DFT results

At the revTPSS level, half-Heusler magnesium silver antimonide shows a mean atomic volume of 22.8 A^3/atom. When MgAgSb (I-4c2) is measured, the volume is 22.27 Å³/atom (diffraction).
According to DFT (LDA), B2NAs (P-4m2) (+1% biaxial strain in the (001) plane) has a mean atomic volume of 9.4 A^3/atom.
At the EAM (force field) level, CsCl-type cobalt aluminide (+0.8% biaxial strain in the (001) plane) shows a mean atomic volume of 13.1 A^3/atom.
According to DFT (PBEsol), zinc-blende boron phosphide (F-43m, cubic) (+2.4% uniaxial strain along [001]) has a mean atomic volume of 11.7 A^3/atom. Experimentally, unstrained BP (F-43m) has a volume of 11.77 Å³/atom (diffraction).
According to PET-OMAD-S (machine-learned potential), PbFCl-type PbFI has a mean atomic volume of 26.4 A^3/atom. In experiments on it, the volume is 26.33 Å³/atom (293 K, diffraction).
At the DFT (PBEsol) level, ordered KO3Br0.5Cl0.5 (R3m, rhombohedral) shows a mean atomic volume of 16.5 A^3/atom.
According to PBEsol+D3, BeTe (F-43m) has a mean atomic volume of 21.7 A^3/atom.
At the DFT (PBE) level, hexagonal close-packed sodium shows a mean atomic volume of 36.8 A^3/atom. Experiment gives it a volume of 37.81 Å³/atom (5 K, diffraction).
According to DFT (PBE), GaTa2C MAX phase (P6_3/mmc, hexagonal) has a mean atomic volume of 14.4 A^3/atom.
According to DFT (PBEsol), In3AlSb4 (P-43m) has a mean atomic volume of 33.2 A^3/atom.
At the TPSS level, rutile SnO2 (P42/mnm) (started as rutile) shows a mean atomic volume of 12.4 A^3/atom. Experimentally, SnO2 (P42/mnm) has a volume of 11.92 Å³/atom (diffraction).
According to DFT (PBEsol), strontium yttrium tantalate (I4/m, tetragonal) has a mean atomic volume of 13.9 A^3/atom. In the lab, Sr2YTaO6 (P21/c) shows a volume of 14.04 Å³/atom (293 K, diffraction).